When Sn2As2Te5 (P-3m1) is calculated with r2SCAN+rVV10, the volume is 29.4 Å³/atom.
We ran DFT (r2SCAN) on orthorhombic CePdIn4 (Cmcm) and found that its volume is 23.8 Å³/atom.
When rhombohedral Sc4CP2 (R-3m) is calculated with DFT (r2SCAN), the volume is 18.6 Å³/atom.
When cubic LaB6 (Pm-3m) is calculated with DFT (r2SCAN), the volume is 10.2 Å³/atom. As measured, it has a volume of 10.26 Å³/atom (diffraction).
We ran r2SCAN+rVV10 on hexagonal TaNb2B6 (P6/mmm) and found that its volume is 9.2 Å³/atom.
When Pr3CdN (Pm-3m) is calculated with DFT (r2SCAN), the volume is 26.2 Å³/atom.
When monoclinic Hf3ZrN (Cm) is calculated with DFT (r2SCAN), the volume is 18.8 Å³/atom.
We ran DFT (r2SCAN) on monoclinic V5Se4 (C2/m) and found that its volume is 18.4 Å³/atom.
We ran DFT (r2SCAN) on hexagonal Fe6Ge2Si (P-62m) and found that its volume is 12.2 Å³/atom.
When orthorhombic La3PtSi2 (Pnma) is calculated with DFT (r2SCAN), the volume is 26.9 Å³/atom.
When D024 TiPd3 (P63/mmc) is calculated with DFT (r2SCAN), the volume is 14.8 Å³/atom. Experiment gives TiPd3 (Pm-3m) a volume of 13.94 Å³/atom (diffraction).
When tetragonal SrZn2Ge2 (I4/mmm) is calculated with DFT (r2SCAN), the volume is 20.3 Å³/atom.
When orthorhombic Er2CuS (Cmcm) is calculated with DFT (r2SCAN), the volume is 20.5 Å³/atom.
When Li2HgO2 (I4/mmm) is calculated with hybrid DFT (HSE06), the volume is 11.7 Å³/atom.
When hexagonal Zr5Ga3 (P63/mcm) is calculated with DFT (r2SCAN), the volume is 20.4 Å³/atom.
We ran r2SCAN+U on post-perovskite Fe2O3 (Cmcm) and found that its volume is 9.6 Å³/atom. Experiment gives Fe2O3 (R-3c) a volume of 10.06 Å³/atom (diffraction).
When orthorhombic Hf5BN4 (Cmcm) is calculated with DFT (r2SCAN), the volume is 11.8 Å³/atom.
We ran DFT (r2SCAN) on hexagonal CrCoGe (P63/mmc) and found that its volume is 12.5 Å³/atom. In experiments on it, the volume is 12.43 Å³/atom (300 K, diffraction).
We ran DFT (r2SCAN) on LaRuGe3 (I4mm) and found that its volume is 19.9 Å³/atom.
When tetragonal W3Si4 (I4/mmm) is calculated with DFT (r2SCAN), the volume is 13.7 Å³/atom.
When monoclinic CuCdAlS3 (Cm) is calculated with r2SCAN+rVV10, the volume is 20.2 Å³/atom.
We ran r2SCAN+rVV10 on chalcopyrite LiGaTe2 and found that its volume is 29.5 Å³/atom.
We ran HSEsol on monoclinic ordered Cd0.5Zn0.5Te0.75Se0.25 (C2) and found that its volume is 29.2 Å³/atom.
We ran DFT (r2SCAN) on Hf4N3 (R-3m) and found that its volume is 13.2 Å³/atom.
We ran DFT (r2SCAN) on orthorhombic Sr3Pd3In (Cmcm) and found that its volume is 26.5 Å³/atom.
We ran r2SCAN+rVV10 on SnBi (I-4m2) and found that its volume is 30.4 Å³/atom.
When hexagonal NdAgHg (P-6m2) is calculated with r2SCAN+rVV10, the volume is 23.6 Å³/atom.
We ran r2SCAN+rVV10 on monoclinic LaSbS3 (P21/c) and found that its volume is 25.7 Å³/atom.
We ran DFT (r2SCAN) on double perovskite Sr2InTaO6 and found that its volume is 13.4 Å³/atom. When it is measured, the volume is 13.35 Å³/atom (diffraction).
We ran DFT (r2SCAN) on rhombohedral TiGeO3 (R-3) and found that its volume is 14.5 Å³/atom.
When tetragonal HgBeS2 (I-42d) is calculated with DFT (r2SCAN), the volume is 19.2 Å³/atom.
When half-Heusler ScNiBi (F-43m) is calculated with r2SCAN+rVV10, the volume is 19.7 Å³/atom.